First-principles data

| Formula | Space group | System | Theory | Remark | Result | expt. |
|---|---|---|---|---|---|---|
| stannite-type Cu2ZnSnS4 | - | +3% uniaxial deformation along [100], cell otherwise fixed | r²SCAN0 | - | theoretical smallest direct gap 1.891 eV | - |
| Cd2Sn2As2BiSb | C2, #5 | - | DFT-HSE06 | doubtful: the gap is so narrow that the bands may be crossed or inverted | theoretical smallest direct gap 0.114 eV | - |
| GaAl4P2N3 | C2 | - | rSCAN | - | theoretical smallest direct gap 2.137 eV | - |
| Mg2ZnO3 | Immm | +1.6% uniaxial strain along [001] | mBJ | - | theoretical smallest direct gap 5.414 eV | - |
| magnesium cadmium mercury telluride MgCd2HgTe4 | Pm, #6 | - | PBE0 | - | theoretical smallest direct gap 1.924 eV; shear modulus (Hill average) 14.68 GPa; Young's modulus (Hill average) 39.21 GPa; Poisson's ratio (Hill average) 0.335; longitudinal speed of sound in a polycrystal 3.220 km/s; transverse speed of sound in a polycrystal 1.602 km/s | - |
| gallium aluminum selenide Ga7AlSe8 | P3m1, #156 | - | GW (G0W0@HSE06) | - | theoretical smallest direct gap 2.519 eV | - |
| Ca6Te2S3Se | C2, #5 | - | DFT-HSE06 | - | theoretical smallest direct gap 3.197 eV | - |
| BiSeBr | P21/m, #11 | [010], [100] shear strain component = +1.12% | PBEsol+D3(BJ) | - | theoretical smallest direct gap 1.153 eV | BiSeBr (Pnma): smallest direct gap 1.54 eV (film, room-temperature photoluminescence peak) |
| Au2SiS3 | Cc, #9 | at the lattice parameters of Au2GeS3 | evGW@r²SCAN | - | theoretical smallest direct gap 2.006 eV | - |
| Pb2Sn2S3Se | R-3m, #166 | - | DFT-HSE06 | - | theoretical smallest direct gap 0.245 eV | - |
| hafnium zirconium oxide HfZrO4 | P2/c, #13 | - | DFT-HSE06 | - | theoretical smallest direct gap 5.864 eV | - |
| potassium tantalum nitride KTaN2 | I-42d, #122 | - | evGW0@r²SCAN | - | theoretical smallest direct gap 3.761 eV | KTaN2 (Pbca): band gap 2.5 eV (powder, diffuse reflectance) |
| lithium magnesium thallium fluoride LiMgTlF4 | I4mm, #107 | - | DFT-HSE06 | - | theoretical smallest direct gap 4.792 eV | - |
| zirconium sulfide ZrS3 | P21/m, #11 | uniaxially strained by +1% along [100] | revM11 | - | theoretical smallest direct gap 7.037 eV | unstrained ZrS3 (ZrSe3 type, P21/m): smallest direct gap 2.57 eV (single crystal, E perpendicular to b, optical absorption) |
| rubidium thorium gold sulfide Rb2ThAu2S4 | C2/m, #12 | - | DFT-HSE06 | - | theoretical smallest direct gap 1.770 eV | - |
| GaB2P2Sb | P3m1 | at 10 GPa | r²SCANh | - | theoretical smallest direct gap 1.352 eV | - |
| AlGeO3 | P-31m, #162 | at 5 GPa | DD-r²SCANH | - | theoretical smallest direct gap 6.893 eV | - |
| Ga3NP2 | Imm2, #44 | +0.8% (001) biaxial strain | B1WC | - | theoretical smallest direct gap 1.216 eV | - |
| BaGa2B2O7 | R32, #155 | at the lattice parameters of SrGa2B2O7 | DFT-HSE06 | - | theoretical smallest direct gap 6.027 eV | - |
| Ge3Si5 | P-4m2, #115 | under biaxial strain of +3.6% in the (110) plane, other dimensions fixed | HSE12s | - | theoretical smallest direct gap 1.185 eV | - |
| rutile SnO2 | P42/mnm, #136 | -3% (110) biaxial strain | GLLB-SC | - | theoretical smallest direct gap 3.829 eV | unstrained SnO2 (tetragonal, P42/mnm): band gap 3.54 eV (300 K) |
| rhodium gallium sulfide RhGaS | Pmn21, #31 | - | WC | - | theoretical smallest direct gap 0.612 eV | - |
| wurtzite BeSe | P63mc | +4.5% shear strain between [1-100] and [11-20] | DFT-HSE06 | - | theoretical smallest direct gap 4.726 eV | unstrained BeSe (zincblende, F-43m): smallest direct gap 5.5 eV (direct gap at zone centre) |
| Al2AsSb | P-4m2 | -0.5% uniaxial strain along [110] | DD-PBE0 | - | theoretical smallest direct gap 1.128 eV | - |